First-principles data

* NaAlPoTe (I2_12_12_1): HSEsol calculated band gap 2.35 eV
* La2SbI2 (R-3m): r2SCAN+D3 calculated band gap 0.00 eV
* ZnB2P2S (Cc): r2SCANh calculated band gap 2.29 eV
* BaAc2O4 (P6_3/mmc): HSE06 hybrid DFT calculated band gap 4.33 eV
* CaLaH5 (P4/mmm): HSE06 hybrid DFT calculated band gap 1.44 eV
* Cs2PdBr5 (P4/mmm): r2SCAN+rVV10 calculated band gap 0.22 eV
* LaPt2Al (I4_1/amd): r2SCAN meta-GGA calculated band gap 0.00 eV
* K2AgBi (Cmcm): DD-r2SCANH with spin-orbit coupling calculated band gap 1.36 eV
* K2BeFeO4 (I-4): r2SCAN meta-GGA calculated band gap 0.90 eV
* ordered ScAs0.25P0.75 (R-3m): HSE06 hybrid DFT calculated band gap 0.00 eV
* MgF2 (C2/m): HSE06 hybrid DFT calculated band gap 8.97 eV; vs observed: MgF2 (P42/mnm): band gap = 12.0 eV
* Ba2MgB6O12 (P-3m1): r2SCAN meta-GGA calculated band gap 5.03 eV; vs observed: Ba2MgB6O12 (R-3): optical gap = 6.97 eV (single crystal, UV transmission cut-off)
* (HClO)(BrClO) (P2_1): HSE06 hybrid DFT calculated band gap 2.95 eV
* Mg5O4Te (P4/nmm): HSE06 hybrid DFT calculated band gap 2.01 eV
* antifluorite K2O (Fm-3m): evGW0 calculated band gap 3.90 eV
* Cu2SnBr6 (P-1): r2SCAN+rVV10 calculated band gap 0.34 eV
* K2Tl2Ni3Cl10 (I4/mmm): r2SCAN+U calculated band gap 2.55 eV
* K2PH2 (Imm2), start: HSE06: GW (G₀W₀@HSE06) calculated band gap 2.99 eV
* YMgAgP2 (P3m1): HSE06 hybrid DFT calculated band gap 1.25 eV
* Ag4U3O11 (P4/mmm): r2SCAN+U calculated band gap 0.00 eV
* marinite Li2Fe(SO4)2: r2SCAN meta-GGA calculated band gap 1.26 eV
* HfO2 (P-3m1): r2SCAN+rVV10 calculated band gap 4.92 eV; vs observed: HfO2 (amorphous): band gap = 5.7 eV (electron energy loss spectroscopy)
* Na2Si3O7 (C2/c): HSE06 hybrid DFT calculated band gap 6.82 eV
* AcAl2Ge2 (I4/mmm): r2SCAN meta-GGA calculated band gap 0.00 eV
* LiSrVO4 (I-4): HSE06 hybrid DFT calculated band gap 5.27 eV
* antifluorite Rb2Te (Fm-3m): r2SCAN meta-GGA calculated band gap 2.29 eV; vs observed: Rb2Te (phase not stated): band gap = 3.3 eV
* NaCu5S3 (P6_322): HSE06 hybrid DFT calculated band gap 0.00 eV; vs observed: optical gap = 0.49 eV (hydrothermally synthesised, diffuse reflectance)
* K2PtH4 (I4/mmm): DD-RSH-CAM with spin-orbit coupling calculated band gap 5.46 eV
* Cs3Co2O5 (Cm): r2SCAN+U calculated band gap 1.46 eV
* ZrB6O9Te2 (P321): HSE06 hybrid DFT calculated band gap 1.02 eV
* HfOS (R-3m): r2SCAN+rVV10 calculated band gap 2.71 eV
* Rh2O3 (R-3m): DD-r2SCANH with spin-orbit coupling calculated band gap 0.93 eV; vs observed: Rh2O3 (I, R-3c): band gap = 1.4 eV